In the lab, Ba2CdTeO6 (I4/m) shows a band gap of 3.3 eV (powder, diffuse reflectance). HISS+SOC predicts that double perovskite Ba<sub>2</sub>CdTeO<sub>6</sub> has a calculated energy band gap of 4.01 eV. Experiment gives bulk SrCu2As2 (I4/mmm) a band gap of 0 eV (a metal, no gap). PBEsol gives the SrCu<sub>2</sub>As<sub>2</sub>(100) surface (P4/nmm) (6.4 Å thick) a calculated energy band gap of 0.00 eV. HSE12s gives the (110) surface of Y4HfN5 (I4/m) (5.3 Å film) a calculated energy band gap of 0.00 eV. PBEsol+DMFT predicts that ZrW2MoS8 (Pmm2) has a calculated energy band gap of 0.00 eV. HISS predicts that the Zr<sub>4</sub>NiZn<sub>3</sub>(110) surface (P4/mmm) (11.5 Å thick) has a calculated energy band gap of 0.00 eV. r2SCAN gives LaAgGa<sub>2</sub> (Cmcm) a calculated energy band gap of 0.00 eV. r2SCAN gives Mg2Pt3Si (R-3m) a calculated energy band gap of 0.00 eV. HSE06 gives Zr<sub>4</sub>Ru (I4/m) a calculated energy band gap of 0.00 eV. r2SCAN gives the (10-10) surface of Nb3W2Mo4 (P-3m1) (7.8 Å film) a calculated energy band gap of 0.00 eV. TASK gives the (100) surface of CaIrSn (P4/nmm) (8.8 Å film) a calculated energy band gap of 0.00 eV. BEEF-vdW gives the Hf<sub>5</sub>N<sub>4</sub>(100) surface (I4/m) (7.1 Å thick) a calculated energy band gap of 0.00 eV. DD-r2SCANH predicts that RbCdSbBr3Cl3 (P1, No. 1) has a calculated energy band gap of 5.06 eV. r2SCAN gives the Ti<sub>4</sub>Nb<sub>2</sub>Mo(001) surface (P-1) (18.1 Å thick) a calculated energy band gap of 0.00 eV. HSE06 predicts that BaGa2Se4 (Cccm) has a calculated energy band gap of 2.87 eV. HSE06 predicts that TaVWSi<sub>6</sub> (Fmm2) has a calculated energy band gap of 0.00 eV. r2SCAN+D4 gives the LiSrBi(100) surface (Pnma) (8.1 Å thick) (remark: doubtful: the cells may differ in a second way, such as a distortion that only some of them made, so their differences needn't come from the stated change) a calculated energy band gap of 0.66 eV.